ordered Ba0.5Sr0.5Au (space group P4/mmm, no. 123)
functional: LAK
density of states within about 0.2 eV of the Fermi level: 0.800 states/eV per atom

HfZnIn2 (space group C2/m, no. 12)
functional: hybrid DFT (HSE06)
volume: 19.9 Å³/atom

beta-Ti3Au (space group Pm-3n, no. 223)
functional: HISS
density of states within about 0.2 eV of the Fermi level: 0.649 states/eV per atom

Ba4PO (space group P2/m, no. 10)
functional: optB86b-vdW
density of states within about 0.2 eV of the Fermi level: 0.940 states/eV per atom

LaCo5Al2 (space group I4/mmm, no. 139)
functional: DFT-PBEsol
density of states within about 0.2 eV of the Fermi level: 1.006 states/eV per atom
spin polarisation near the Fermi level: -43.41 %
shear modulus (Hill average): 62.79 GPa
Young's modulus (Hill average): 164.6 GPa
elastic constant C11: 234.3 GPa
elastic constant C12: 71.63 GPa

TaCu2Zn3 (space group P4/mmm)
functional: PET-OMat-S (machine-learned potential)
remark: without LO-TO splitting
top optical phonon: 210 cm-1

Rb2ZrClI4Br (space group I4mm, no. 107)
functional: PET-MAD-S 1.6 (machine-learned potential)
volume: 39.9 Å³/atom

SrHfF6 (space group R-3m, no. 166)
functional: DFT (LDA)
remark: doubtful: it includes the strain energy of another functional's geometry
energy relative to the Fm-3m structure: 17.16 meV/atom

BaGaBi (space group P3m1, no. 156)
functional: PET-OMAD-S (machine-learned potential)
elastic constant C44: 24.51 GPa
Poisson's ratio (Hill average): 0.298
longitudinal speed of sound in a polycrystal: 2.643 km/s
transverse speed of sound in a polycrystal: 1.418 km/s
elastic Debye temperature: 147.3 K

gamma''-NbNi3 (space group I4/mmm, no. 139), +1% uniaxial strain along [001]
functional: PET-OMat-S (machine-learned potential)
lowest optical phonon at the zone centre (negative if imaginary): 167.2 cm⁻¹

LiBeP (space group P-6m2, no. 187)
functional: DFT-PBEsol
elastic constant C33: 59.01 GPa
elastic constant C44: 4.31 GPa
Poisson's ratio (Hill average): 0.291

AgCd2GaSe4 (space group I-42m)
functional: DFT-PBEsol
bulk modulus: 56 GPa

Pb2SiS4 (space group P21/m)
functional: hybrid DFT (HSE06)
mean distance from the Pb site to its 6 nearest neighbours: 3.104 Å

VRuCoSi3 (space group R3m, no. 160), at 6 GPa
functional: WC
density of states within about 0.2 eV of the Fermi level: 0.663 states/eV per atom

SrCa2Mg6Sb6 (space group P-31m, no. 162)
functional: sX-LDA
calculated band gap: 1.15 eV

BAl4As4Sb (space group I-4m2), +3% shear strain between [100] and [001]
functional: DFT-PBEsol
remark: without LO-TO splitting
top optical phonon: 552 cm-1

Rb2Zn2OSe2 (space group C2/m, no. 12)
functional: DFT-PBEsol
mean electron mass: 0.21 m_e

rock-salt SrO (space group Fm-3m, no. 225), -2.4% uniaxial strain along [111]
functional: rigid-ion Morse (force field)
volume: 16.9 Å³/atom
experiment: unstrained SrO (Fm-3m): volume = 14.99 Å³/atom (diffraction)

LaPd2As2 (space group Fmmm, no. 69)
functional: DFT-PBEsol
transverse speed of sound in a polycrystal: 2.225 km/s
elastic Debye temperature: 278.6 K
experiment: LaPd2As2 (ThCr2Si2 type, collapsed tetragonal, I4/mmm): Debye temperature = 261 K (calorimetric)

CaS2 (space group I4/mcm, no. 140)
functional: DFT-PBEsol
calculated band gap: 0.97 eV

ordered Mg0.75Hg0.25O (space group P-6m2, no. 187)
functional: SevenNet-0 (machine-learned potential)
remark: without LO-TO splitting
top optical phonon: 515 cm-1

LaPd4Zn (space group Cmmm, no. 65), -3% biaxial strain in the (100) plane
functional: DFT-PBEsol
density of states within about 0.2 eV of the Fermi level: 0.366 states/eV per atom
energy relative to the unstrained cell: 23.08 meV/atom
mean in-plane stress, positive in tension: -7.145 GPa

Li7TaO6 (space group R3, no. 146), +1.2% biaxial strain in the (0001) plane
functional: DFT (LDA)
volume: 9.1 Å³/atom

CaSi2Al2 (space group P4/nmm, no. 129)
functional: DFT (r2SCAN)
density of states within about 0.2 eV of the Fermi level: 0.340 states/eV per atom

RuZn2 (space group P4/mmm, no. 123)
functional: hybrid DFT (HSE06)
calculated band gap: 0.00 eV

defect chalcopyrite CdAl2Se4 (space group I-4, no. 82)
functional: DFT-PBEsol
remark: without LO-TO splitting
top optical phonon: 371 cm-1

MnZn2CoSe4 (space group P-42m, no. 111)
functional: hybrid DFT (HSE06)
net moment: 1.00 μB/atom

MgGa2GeN4 (space group I-42m, no. 121)
functional: WC
energy of formation: -0.57 eV/atom

Mo2N (space group P-31m)
functional: DFT-PBEsol
lowest optical phonon at the zone centre (negative if imaginary): 142.8 cm⁻¹

ordered Ta0.5Nb0.5F4 (space group Cmmm, no. 65)
functional: rVV10
remark: doubtful: it relaxed to a cell whose proportions differ from the given one's by over 8%
shear modulus (Hill average): 35.35 GPa
Young's modulus (Hill average): 85.93 GPa
highest zone-centre vibration of the computed cell: 610.2 cm⁻¹
energy of mixing from NbF4 and TaF4 in the I4/mmm structure: -19.66 meV/atom
Poisson's ratio (Hill average): 0.216

Al2CO (space group I-42d, no. 122)
functional: MACE-MPA-0 (machine-learned potential)
bulk modulus: 155 GPa

CrNb (space group Pm-3m), on the lattice of TiNb
functional: DFT (r2SCAN)
net moment: 0.45 μB/atom